Simulation summary

- Mo6IrPt (P4/mmm): PET-MAD-S 1.6 (machine-learned potential) (remark: without LO-TO splitting) top optical phonon 201 cm⁻¹
- CaRhNiSn2 (I-4m2): SOGGA volume 20.3 Å³ per atom
- CsRbTl2Hg2S4 (P2), +0.5% biaxial strain in the (001) plane: r2SCAN lowest optical phonon at the zone centre (negative if imaginary) 11.27 cm⁻¹, mean electronic relative permittivity 4.577, long-wavelength refractive index (mean over directions) 2.139
- Mn2CoGe (F-43m), -3% biaxial strain in the (001) plane: LDA net moment 0.74 μB per atom [observed: unstrained Mn2CoGe (F-43m): saturation moment per atom = 0.7475 μB (polycrystal, 5 K, SQUID)]
- ZrMoN (P4/nmm), -0.5% uniaxial strain along [110]: r2SCAN density of states within about 0.2 eV of the Fermi level 0.398 states/eV per atom, Drude plasma energy (mean over directions) 4.972 eV, resistivity times mean free path, ρλ (mean over directions) 12.59 10⁻¹⁶ Ω m², energy relative to the unstrained cell 0.438 meV/atom, uniaxial stress, positive in tension -2.095 GPa
- KScSe2 (P-3m1): G0W0+BSE refractive index at 589 nm with excitons 2.498
- Cs3TlF4 (R3m): optB88-vdW hole mass (harmonic mean over directions) 0.982 m_e, shear modulus (Hill average) 10.18 GPa, Young's modulus (Hill average) 27.49 GPa, elastic constant C11 44.80 GPa, elastic constant C12 23.94 GPa
- Ga2Se2Te (R3m), keeping the Sb2Se2Te lattice: HSE06 computed band gap 0.00 eV
- ZrSn2Se6 (P-3m1), keeping the ZrPt2Se6 lattice: r2SCAN+D3(BJ) (remark: doubtful: the gap is so narrow that the bands may be crossed or inverted) computed smallest direct gap 0.975 eV
- KTaO3 (Pm-3m), under biaxial strain of -1.5% in the (110) plane: PET-MAD-S 1.6 (machine-learned potential) volume 12.5 Å³ per atom [observed: unstrained KTaO3 (Pm-3m): volume = 12.69 Å³/atom (298 K, diffraction)]
- SrGdO4 (Cm): MACE-MPA-0 (machine-learned potential) volume 15.6 Å³ per atom
- Mo6Sn2O (Fm-3m): PBEsol volume 15.2 Å³ per atom
- Hf4AgGaN2 (P-6m2): PET-MAD-S 1.6 (machine-learned potential) volume 15.8 Å³ per atom
- CsCaSbBr6 (P312): r2SCAN volume 42.6 Å³ per atom
- La5Ag (P4/mmm), under biaxial strain of +1% in the (110) plane: r2SCAN (remark: without LO-TO splitting) top optical phonon 94 cm⁻¹
- CaGaH5 (P21), under biaxial strain of +2% in the (001) plane: BLYP+D3(BJ) volume 10.3 Å³ per atom
- CsAuF6 (R-3m), under biaxial strain of +1% in the (0001) plane: PBE0-1/3+SOC computed band gap 6.46 eV
- MgZn3S3Se (R3m): HSE06 computed band gap 3.23 eV
- RbZnP (P4/nmm): PBEsol bulk modulus 23 GPa
- LuScO4 (Cm): PBEsol computed band gap 3.51 eV
- HfS2 (C2/m): HSE06 computed smallest direct gap 1.989 eV
- NaGdSe2 (R-3m), under biaxial strain of -0.8% in the (0001) plane: r2SCAN net moment 1.75 μB per atom
- ordered PbGe0.5Si3.5 (R3m): r2SCAN volume 23.9 Å³ per atom
- PdSn2 (Fm-3m), +3% uniaxial deformation along [001]: r2SCAN volume 22.8 Å³ per atom [observed: unstrained PdSn2 (I41/acd): volume = 21.37 Å³/atom (diffraction)]